{"formula": "HfTi₃C₂N₂", "sg": "Pmmm, #47", "case": "under biaxial strain of +1% in the (001) plane, other dimensions fixed", "xc": "GGA-PBEsol", "density of states within about 0.2 eV of the Fermi level [states/eV per atom]": 0.297, "energy relative to the unstrained cell [meV/atom]": 4.189, "mean in-plane stress, positive in tension [GPa]": 6.574}
{"formula": "ThCr2Si2-type BaPd₂As₂", "sg": "I4/mmm, #139", "case": "external pressure of 3 GPa", "xc": "r²SCAN", "lattice constant a [Å]": 4.456, "lattice constant c [Å]": 10.35, "density [g/cm³]": 8.084, "mean distance to the nearest neighbour [Å]": 2.733, "shortest distance from Pd to another atom [Å]": 2.563, "experiment": "BaPd2As2 (ThCr2Si2-type tetragonal, I4/mmm) at ambient pressure: a = 4.489, c = 10.322 Å (single crystal, 300 K, powder X-ray diffraction)"}
{"formula": "Na₂MnTeO₆", "sg": "R3, #146", "case": "collinear AFM, moments changing sign from one (0001) plane to the next", "xc": "HSE", "largest spin moment on one atom [μB]": 2.960}
{"formula": "Ba4Au2BiP", "sg": "Pmmm", "case": "+1.12% shear strain between [001] and [010]", "xc": "HSE", "calculated band gap [eV]": 0.39}
{"formula": "distrontium silicate (Sr₂SiO₄)", "sg": "I4/mmm, #139", "xc": "DFT-LDA", "lowest optical phonon at the zone centre (negative if imaginary) [cm⁻¹]": 157.4}
{"formula": "TaWCo₃Cu", "sg": "R3m, #160", "xc": "r²SCAN", "volume [Å³ per atom]": 12.8}
{"formula": "TaTi₂W₃Al₂", "sg": "C2, #5", "xc": "DFT-LDA", "remark": "doubtful: it includes the strain energy of another functional's geometry", "energy of formation [eV per atom]": -0.13}
{"formula": "SrAgGe₃", "sg": "I4mm, #107", "xc": "HSE", "lowest optical phonon at the zone centre (negative if imaginary) [cm⁻¹]": 70.02}
{"formula": "PdPt₂BiTe", "sg": "P2₁/m, #11", "xc": "SCAN", "calculated band gap [eV]": 0.00}
{"formula": "AuSbAs", "sg": "P2₁3, #198", "case": "external pressure of 1 GPa", "xc": "TPSS", "density of states within about 0.4 eV of the Fermi level [states/eV per atom]": 0.400}
{"formula": "CaB₂S₄", "sg": "Cccm, #66", "xc": "GGA-PBEsol", "lowest optical phonon at the zone centre (negative if imaginary) [cm⁻¹]": 89.63, "mean electronic relative permittivity": 5.576, "long-wavelength refractive index (mean over directions)": 2.361}
{"formula": "NiPbF₆", "sg": "R-3, #148", "xc": "SCAN", "largest spin moment on one atom [μB]": 1.763}
{"formula": "ordered PuSe₀.₂₅S₀.₇₅", "sg": "Pm-3m, #221", "case": "ε_biax = +2.4% in the (001) plane", "xc": "DFT-LDA", "net moment [μB per atom]": 2.74}
{"formula": "Fe₃Co₄Sn₂", "sg": "P-3m1, #164", "xc": "DFT-LDA", "density of states within about 0.2 eV of the Fermi level [states/eV per atom]": 1.220, "spin polarisation near the Fermi level [%]": -64.14, "largest spin moment on one atom [μB]": 2.722}
{"formula": "FePd₃Au", "sg": "Cmcm, #63", "xc": "MACE-MPA-0 (machine-learned potential)", "bulk modulus [GPa]": 160}
{"formula": "LuAlB₂O₆", "sg": "R-3, #148", "xc": "r²SCAN", "onset of strong absorption (10 per μm) [eV]": 7.040, "reflectance at 589 nm [%]": 8.170, "refractive index at 589 nm": 1.800, "extinction coefficient at 589 nm": 0.000, "refractive index at 193 nm": 2.164, "extinction coefficient at 193 nm": 0.005}
{"formula": "GeSeO", "sg": "P31", "xc": "r²SCAN", "elastic Debye temperature [K]": 259.0}
{"formula": "magnesium aluminium oxide (MgAl₂O₄)", "sg": "R3m, #160", "case": "[11-20] axis strained uniaxially by -3.6%", "xc": "r²SCAN", "calculated smallest direct gap [eV]": 5.584}
{"formula": "TaPd", "sg": "R-3m, #166", "xc": "SevenNet-0 (machine-learned potential)", "energy of formation [eV per atom]": -0.12}
{"formula": "M'-yttrium orthotantalate", "xc": "GGA-PBEsol", "mean electron mass [electron masses]": 1.63}
{"formula": "cubic lanthanum gallium oxide", "xc": "r²SCAN", "lattice constant a [Å]": 3.883, "density [g/cm³]": 7.281, "mean distance to the nearest neighbour [Å]": 2.102, "experiment": "LaGaO3 (perovskite, Pnma): density = 7.208 g/cm³ (from unit-cell volume)"}
{"formula": "GaBN₂", "sg": "P3m1, #156", "case": "ε_biax = -2% in the (0001) plane", "xc": "GGA-PBEsol", "lowest optical phonon at the zone centre (negative if imaginary) [cm⁻¹]": 260.9, "mean electronic relative permittivity": 5.482, "long-wavelength refractive index (mean over directions)": 2.341, "birefringence (extraordinary less ordinary index)": 0.137}
{"formula": "Hf₃NbO₈", "sg": "P-4m2, #115", "xc": "r²SCAN", "density [g/cm³]": 9.656, "mean distance to the nearest neighbour [Å]": 2.046, "lattice constant a [Å]": 3.558, "lattice constant c [Å]": 10.28, "mean distance from the Nb site to its 4 nearest neighbours [Å]": 2.034}
{"formula": "Mg₄Co", "sg": "Ibam, #72", "xc": "PBEsol+DMFT", "largest lasting moment of a d shell in the paramagnet [μB]": 0.584, "largest instantaneous moment of a d shell [μB]": 1.365, "mass enhancement of the quasiparticles": 1.987}
{"formula": "lithium rubidium molybdate (RbLiMoO₄)", "sg": "P6₃, #173", "xc": "PET-OMat-S (machine-learned potential)", "remark": "doubtful: the cell is unstable against strain in DFT", "shear modulus (Hill average) [GPa]": 7.88, "Young's modulus (Hill average) [GPa]": 21.13, "elastic constant C11 [GPa]": 35.74, "elastic constant C12 [GPa]": 13.89, "elastic constant C13 [GPa]": 13.05, "elastic constant C33 [GPa]": 49.92}
{"formula": "Ba₃ZrTi₂O₉", "sg": "Amm2, #38", "case": "external pressure of 12 GPa", "xc": "GLLB-SC", "remark": "doubtful", "hole mass (harmonic mean over directions) [m_e]": 0.903}
{"formula": "CoNi₅", "sg": "P-62m, #189", "case": "ε_biax = -2% in the (0001) plane", "xc": "GGA-PBEsol", "strain normal to the (0001) plane [%]": 1.357}
{"formula": "NiAu₂Sn₄", "sg": "R-3m, #166", "case": "lattice fixed to that of PdAu₂Sn₄", "xc": "GGA-PBEsol", "calculated band gap [eV]": 0.00}
{"formula": "ScPd2Sb", "sg": "Fm-3m", "xc": "PET-OMat-S (machine-learned potential)", "energy of formation [eV per atom]": -0.80}
{"formula": "Mo₂Co₃Al", "sg": "P6₃/mmc, #194", "xc": "DFT-LDA", "remark": "doubtful: it includes the strain energy of another functional's geometry", "energy of formation [eV per atom]": -0.21}
{"formula": "Au₃CoIn₂", "sg": "P3m1, #156", "xc": "v2-sregTM", "net moment [μB per atom]": 0.26}
{"formula": "TiV₂NiSi₂", "sg": "R-3m, #166", "case": "ε_biax = -1.5% in the (0001) plane", "xc": "r²SCAN", "lattice constant a [Å]": 3.669, "lattice constant c [Å]": 23.59, "density [g/cm³]": 4.792, "mean distance to the nearest neighbour [Å]": 2.416, "shortest distance from Ti to its first shell of neighbours [Å]": 2.617, "longest distance from Ti to its first shell of neighbours [Å]": 2.888}